Simulation summary

Within hybrid DFT (HSE06), AlLaBa₂O₅ [Pbcm] is found to have an enthalpy of formation of -3.10 eV per atom. Within DFT (r2SCAN), U₅Si₄ [P6/mmm] is found to have an enthalpy of formation of -0.31 eV per atom. MgRb₂O₂ [Ibam] was studied in r2SCAN+rVV10, where its enthalpy of formation equals -1.88 eV per atom. AlTe [C2/m] was studied in r2SCAN+rVV10, where its enthalpy of formation equals -0.39 eV per atom. Within DFT (r2SCAN), Al₃Hf₁₁B₁₆ [P6̄m2] is found to have an enthalpy of formation of -0.91 eV per atom. Ho₂Rb₃I₉ [P6₃/m] was studied in r2SCAN+rVV10, where its enthalpy of formation equals -1.62 eV per atom. Within DFT (r2SCAN), PrPt4B [P6/mmm] is found to have an enthalpy of formation of -0.85 eV per atom. Within DFT (r2SCAN), Be₂MnAs₂ [P3̄m1] is found to have an enthalpy of formation of -0.26 eV per atom. Within DFT (r2SCAN), PbTaZr₂LuC₃ [P6₃mc] is found to have an enthalpy of formation of -0.81 eV per atom. CrTaO4 [I41md] was studied in hybrid DFT (HSE06), where its enthalpy of formation equals -2.71 eV per atom. Within DFT (r2SCAN), Mg2CdAs2 [P63mc] is found to have an enthalpy of formation of -0.56 eV per atom. V5S6 [C2/m] was studied in DFT (r2SCAN), where its enthalpy of formation equals -1.29 eV per atom. SnIn₂CdN₄ [Pmn2₁] was studied in r2SCAN+rVV10, where its enthalpy of formation equals -0.05 eV per atom. Within r2SCANh, Sn₈Zn₁₅GeSi₈P₃₂ [P4̄] is found to have an enthalpy of formation of -0.30 eV per atom. Within DFT (r2SCAN), 8H-SiC is found to have an enthalpy of formation of -0.30 eV per atom. As measured, SiC (phase not stated) has a formation enthalpy of -65.3 kJ/mol (298 K). AgLi₂I₃ [Cmc2₁] was studied in r2SCAN+rVV10, where its enthalpy of formation equals -0.99 eV per atom. Within r2SCAN+D4, SbAsSeS₂ [Pnma] is found to have an enthalpy of formation of -0.21 eV per atom. Tm₃Li₄Sb₂ [P6̄2m] was studied in DFT (r2SCAN), where its enthalpy of formation equals -0.28 eV per atom. Within r2SCAN+U+rVV10, MoWO₆ [P1̄] is found to have an enthalpy of formation of -2.04 eV per atom. Pt₃Ca₅ [I4/mcm] was studied in DFT (r2SCAN), where its enthalpy of formation equals -0.84 eV per atom. Within DFT (r2SCAN), TiHf₂Lu₃C₄ [P3̄m1] is found to have an enthalpy of formation of -0.73 eV per atom. Within r2SCAN+rVV10, Ti₇KC₂₆S₁₄ [P3] is found to have an enthalpy of formation of -0.69 eV per atom. HoNdB₂N₄ [R32] was studied in DFT (r2SCAN), where its enthalpy of formation equals -1.59 eV per atom. Within DFT (r2SCAN), Ga₃Ni₃Ge₂ [R3m] is found to have an enthalpy of formation of -0.30 eV per atom. TaMgYSrO₆ [P1̄] was studied in DFT (r2SCAN), where its enthalpy of formation equals -3.39 eV per atom. Within DFT (r2SCAN), In₈Pd₂₁V₃ [Fm3̄m] is found to have an enthalpy of formation of -0.44 eV per atom. Ba3Sc2O5F2 [I4/mmm] was studied in hybrid DFT (HSE06), where its enthalpy of formation equals -3.49 eV per atom. Within r2SCAN0, NiAs-type BaO is found to have an enthalpy of formation of -2.73 eV per atom. As measured, BaO (rock-salt, Fm-3m) has a formation enthalpy of -556.6 kJ/mol (298 K). Na₂Sb₂HTe₂O₁₂F [Imm2] was studied in HSEsol, where its enthalpy of formation equals -1.44 eV per atom. Within rev-vdW-DF2, Ti3HCl5 [Cm] is found to have an enthalpy of formation of -1.44 eV per atom. VMnAu2 [P4mm] was studied in DFT (r2SCAN), where its enthalpy of formation equals -0.20 eV per atom. rock-salt ScSb [Fm-3m] was studied in DFT (r2SCAN), where its enthalpy of formation equals -1.12 eV per atom. When ScSb (Fm-3m) is measured, the formation enthalpy is -224 kJ/mol (298 K, direct synthesis calorimetry).